* BaBi$_2$O$_6$ in P$\bar{3}$1m: r2SCAN+rVV10 (remark: without LO-TO splitting) highest-frequency Γ mode without LO–TO splitting 579 cm-1
* nickel(II) orthosilicate (Ni$_2$SiO$_4$) in Fd$\bar{3}$m: r2SCAN+U (remark: without LO-TO splitting) highest-frequency Γ mode without LO–TO splitting 838 cm-1 [experiment: highest zone-centre phonon 848 cm⁻¹ (Raman)]
* stibnite Sb2S3 in Pnma: r2SCAN+rVV10 (remark: without LO-TO splitting) highest-frequency Γ mode without LO–TO splitting 343 cm-1
* NaGe3P3 in Pmc21: r²SCAN (remark: without LO-TO splitting) highest-frequency Γ mode without LO–TO splitting 400 cm-1